Computed values

Crystal, Symmetry, System, Method, Volume [Å3/atom], lab value
B₂Al₃As₅, I4̄m2, -, DFT (r2SCAN), 19.0, -
tetragonal BaO2, I4/mmm, -3% biaxial strain in the (110) plane, PET-OMat-S (machine-learned potential), 16.6, unstrained BaO2 (I4/mmm): volume 16.52 Å³/atom (diffraction)
Hg₄CdSeTe₄, R3m, "biaxial ε∥ = +3%, (112̄0) plane", DFT-LDA, 33.4, -
Pt₂Zr₂Ca, I4/mmm, -, DFT (PBEsol), 22.6, -